{"compound": "rocksalt zinc(II) selenide", "method": "SCAN", "mean Fermi velocity [10⁵ m/s]": 4.534}
{"compound": "Mn-Mg-In compound MnMg2In", "space_group": "Fm-3m", "method": "DFT (r2SCAN)", "bulk modulus [GPa]": 49}
{"compound": "CdI2-type platinum diselenide", "system": "(0001) plane strained biaxially by -2.25%", "method": "PBE+D3(BJ)", "remark": "without LO-TO splitting", "highest zone-center phonon frequency [cm⁻¹]": 221}
{"compound": "LaBiAl2O6 (lanthanum bismuth aluminum oxide)", "space_group": "P4/mmm", "method": "DFT (PBEsol)", "remark": "without LO-TO splitting", "highest zone-center phonon frequency [cm⁻¹]": 748}
{"compound": "InScSiGeO7", "space_group": "C2", "system": "C2 site ordering, fraction of unlike pairs = 0%", "method": "DFT (PBE)", "formation energy [eV per atom]": -2.4}
{"compound": "SnGeSe2", "space_group": "Pmc2_1", "method": "rVV10", "bulk modulus [GPa]": 29}
{"compound": "AlGa2P2As", "space_group": "P3m1", "system": "+2% [1-100] uniaxial strain", "method": "MACE-MPA-0 (machine-learned potential)", "energy relative to the unstrained cell [meV/atom]": 2.911, "uniaxial stress, positive in tension [GPa]": 2.163}
{"compound": "ScBiAl2O6 (scandium bismuth aluminum oxide)", "space_group": "R3", "system": "+1.6% [0001] uniaxial strain", "method": "mBJ", "hole mass (harmonic mean over directions) [m_e]": 1.978}
{"compound": "Cd3BeS2Se2", "space_group": "P3m1", "system": "(11-20) plane strained biaxially by +0.5%", "method": "PET-OMAD-S (machine-learned potential)", "volume [Å³ per atom]": 24}
{"compound": "ScTeCl", "system": "two-dimensional (2D) nanosheet, -2% uniaxial strain along the shortest lattice vector", "method": "r2SCAN+rVV10", "hole mass (harmonic mean over directions) [m_e]": 1.636}
{"compound": "Li3BiO4 (lithium bismuth oxide)", "space_group": "Pmn2_1", "method": "HSEsol", "calculated band gap [eV]": 2.8}
{"compound": "W-Ag compound W6Ag", "space_group": "Fmmm", "system": "(100) plane strained biaxially by +0.8%", "method": "GFN1-xTB (tight binding)", "energy relative to the unstrained cell [meV/atom]": 1.979, "mean in-plane stress, positive in tension [GPa]": 1.930}
{"compound": "TaNb3O8 (tantalum niobium oxide)", "space_group": "P2/m", "method": "SevenNet-l3i5 (machine-learned potential)", "volume [Å³ per atom]": 12}
{"compound": "MoZrCN", "space_group": "P-3m1", "system": "(0001) plane strained biaxially by +3%", "method": "DFT (PBE)", "density of states within about 0.2 eV of the Fermi level [states/eV per atom]": 0.594, "energy relative to the unstrained cell [meV/atom]": 19.56, "mean in-plane stress, positive in tension [GPa]": 8.237}
{"compound": "GaNa2BC2", "space_group": "P-6m2", "method": "SevenNet-0 (machine-learned potential)", "shear modulus (Hill average) [GPa]": 26.23, "Young's modulus (Hill average) [GPa]": 71.24, "elastic constant C11 [GPa]": 172.8, "elastic constant C12 [GPa]": 138.7, "elastic constant C13 [GPa]": 43.43, "elastic constant C33 [GPa]": 77.85}
{"compound": "CdSnSTe", "space_group": "R3m", "method": "PET-OMat-S (machine-learned potential)", "remark": "without LO-TO splitting", "highest zone-center phonon frequency [cm⁻¹]": 180}
{"compound": "K2SnGeI6", "space_group": "Pm", "method": "DFT (PBEsol)", "remark": "doubtful", "hole mass (harmonic mean over directions) [m_e]": 0.349}
{"compound": "SiGe", "space_group": "I-4m2", "system": "+2% [110] uniaxial strain", "method": "Tersoff (force field)", "volume [Å³ per atom]": 21}
{"compound": "TiNbN2 (titanium niobium nitride)", "space_group": "Pmm2", "method": "SevenNet-l3i5 (machine-learned potential)", "formation energy [eV per atom]": -1.3}
{"compound": "ZrTeSe5", "space_group": "Amm2", "method": "DFT (PBEsol)", "density of states within about 0.2 eV of the Fermi level [states/eV per atom]": 0.451}
{"compound": "Ge2SSe", "space_group": "P2_1/m", "method": "rev-vdW-DF2", "volume [Å³ per atom]": 22}
{"compound": "Al2GaPAs2", "space_group": "P3m1", "system": "(0001) plane strained biaxially by -3.6%", "method": "DFT (PBEsol)", "volume [Å³ per atom]": 21}
{"compound": "hieratite (potassium silicofluoride)", "system": "+1.6% [001] uniaxial strain", "method": "DFT (PBE)", "energy relative to the unstrained cell [meV/atom]": 0.104, "uniaxial stress, positive in tension [GPa]": 0.374}
{"compound": "W3Mo3B2P2", "space_group": "Amm2", "system": "+2% biaxial strain in the (001) plane, other dimensions held", "method": "SCAN", "density of states within about 0.2 eV of the Fermi level [states/eV per atom]": 0.530}
{"compound": "SiO2", "space_group": "P6222", "method": "RPBE", "calculated smallest direct gap [eV]": 5.771, "observed": "SiO2 (P42/mnm): optical gap 8.75 eV (single crystal, 290 K, optical absorption threshold)"}
{"compound": "cubic potassium tetrahydroborate", "space_group": "F-43m", "system": "+1% [110] uniaxial strain", "method": "WC", "volume [Å³ per atom]": 12, "observed": "unstrained KBH4 (P42/nmc): volume 12.01 Å³/atom (diffraction)"}
{"compound": "BaAlSiH", "space_group": "P3m1", "system": "-0.5% biaxial strain in the (0001) plane", "method": "revPBE", "mean electron effective mass [electron masses]": 0.29}
{"compound": "Al-Ag-Sn compound Al3AgSn", "space_group": "Cm", "method": "PET-OMat-S (machine-learned potential)", "volume [Å³ per atom]": 19}
{"compound": "Cd2SSe", "space_group": "P3m1", "system": "(10-10) plane strained biaxially by +1.6%", "method": "Stillinger-Weber (force field)", "energy relative to the unstrained cell [meV/atom]": 4.906, "mean in-plane stress, positive in tension [GPa]": 1.829}
{"compound": "Ti-Mo compound TiMo7", "space_group": "Im-3m", "method": "DFT (PBEsol)", "volume [Å³ per atom]": 15}
{"compound": "Ga2PAs", "space_group": "P3m1", "method": "DFT-LDA", "elastic Debye temperature [K]": 386.0}
{"compound": "MnNbAs2 (manganese niobium arsenide)", "space_group": "P-3m1", "method": "DFT (PBE)", "net magnetic moment [μB per atom]": 0.7}